- LiAg (Fd$\bar{3}$m): DFT (LDA) V/N 15.3 Å3/atom [expt.: LiAg (Pm-3m): volume 15.90 Å³/atom (diffraction)]